| Compound | Symmetry | System | Theory | Remark | Result | experimental value |
|---|---|---|---|---|---|---|
| HfSnSe2Te2 | Pm | sheet, 2 layers | optB88-vdW | doubtful | work function 5.31 eV | - |
| CaMgC4 | Cm | neutral V_C (site 4 of 4), 24-atom cell | PBE | - | calculated widest gap in the density of states around E_F 0.541 eV; calculated energy gap between occupied and unoccupied states 0.541 eV | - |
| CoCu2 | P-3m1 | (11-20) slab, 3.7 Å film | PBE | - | magnetization M 0.62 Bohr magnetons per atom | - |
| Cd2Zn2S3Se | P3m1 | Hg_Zn (site 1 of 2), 1 in 8 | PBEsol | - | energy of substitution 1.13 eV | - |
| MgZn5S3Se3 | P3m1 | neutral V_Se (site 3 of 3), 36-atom cell, from the pure elements | PBE+D3 | doubtful: it includes the strain energy of another functional's geometry | ΔE_f 3.73 eV | - |
| beta-GaS | - | atomically thin sheet, 4 layers | PET-OMat-S+D3(BJ) (machine-learned potential) | - | cleaving energy 0.30 J/m² | - |
| BaWO4 | I41/amd | (110) slab, 11.3 Å film | PBE | - | ionization energy 6.61 eV | - |
| LaFe2Ge2 | I4/mmm | (100) slab, 8.2 Å film | optB88-vdW | doubtful: it includes the strain energy of another functional's geometry | E_surf 1.83 J/m² | - |
| Ga2Al2GeO8 | C2/m | - | MACE-MPA-0 (machine-learned potential) | - | bulk modulus 154 GPa | - |
| YGa2N3 | P3m1 | Zn substituting for Ga (site 2 of 2), 1 in 8 | r2SCAN | - | a-axis lattice constant 3.359 Å; c-axis length 8.343 Å; average nearest-neighbor distance at the 4-coordinate dopant site 2.074 Å; relative variation of the volume per atom 0.512 % | - |
| MgS | P63mc | (10-10) surface, 10.3 Å film | PBEsol | - | ionization energy 5.95 eV | - |
| rutile TiO2 | P42/mnm | (100) slab, 11.5 Å film | RPBE | - | ionization energy 7.51 eV | TiO2 (P42/mnm): ionisation energy 8.2 eV ((110) face) |